Computed values

| compound | space group | system | expt. | method | remark | result |
|---|---|---|---|---|---|---|
| tetragonal Ta8AlGaGe2 | #89 | ε_biax = +2.4% in the (001) plane | - | PET-OMAD-S (machine-learned potential) | - | lowest q = 0 optical phonon frequency ν_opt (minus sign if imaginary) 87.12 cm⁻¹ |
| orthorhombic RbIO3 (rubidium iodate) | #31 | lattice fixed to that of CsIO3 | - | PET-OMat-S (machine-learned potential) | - | lowest q = 0 optical phonon frequency ν_opt (minus sign if imaginary) -48.33 cm⁻¹ |
| orthorhombic Ga2O3 (gallia) | #60 | - | Ga2O3 (C2/m): static permittivity 9.8 | DFT-PBEsol | - | ε(0) 16.6 |
| tetragonal Ni4PdPt3 | #139 | - | - | DFT-r2SCAN | - | ρ 14.69 g/cm^3; mean nearest-neighbour distance 2.619 Å; unit-cell edge length a 5.412 Å; unit-cell edge length c 7.152 Å; ⟨d_NN⟩ (Ni site, 12-fold coordination) 2.648 Å |
| orthorhombic BaCu4As2 | #65 | under biaxial strain of +2.4% in the (100) plane, other dimensions fixed | - | DFT-r2SCAN | - | lowest q = 0 optical phonon frequency ν_opt (minus sign if imaginary) 30.27 cm⁻¹ |
| InBrCl2 | P1 | - | - | DFT (LDA) | doubtful: it includes the strain energy of another functional's geometry | mixing energy relative to InCl3 and InBr3 in the C2/m structure 1.810 meV atom⁻¹ |
| Al2B2P3As | P3m1 | +3% shear strain between [0001] and [11-20] | - | DFT-r2SCAN | - | mean nearest-neighbour distance 2.124 Å; minimum distance from B to its nearest neighbors 1.985 Å; distance from boron to the furthest atom in its first coordination sphere 2.155 Å |
| trigonal ScAgSe2 | #164 | - | - | DFT-r2SCAN | without LO-TO splitting | ω_max(Γ) 268 cm⁻¹ |
| tetragonal ZrTe (zirconium monotelluride) | #129 | ε_biax = +2.4% in the (001) plane | unstrained ZrTe (P-6m2): volume 23.68 Å³/atom (diffraction) | DFT (LDA) | - | atomic volume 23.7 Å^3/atom |
| K2ThSnSe4 | P2/m | - | - | DFT-PBEsol | - | ε(0) 19.5 |
| tetragonal Hf2MoPt | #123 | - | - | PET-MAD-S 1.6 (machine-learned potential) | - | ΔH_f -0.65 eV/atom |
| K2GaInO4 | P2/m | - | - | MACE-MPA-0+D3(BJ) (machine-learned potential) | - | bulk modulus B 102 GPa |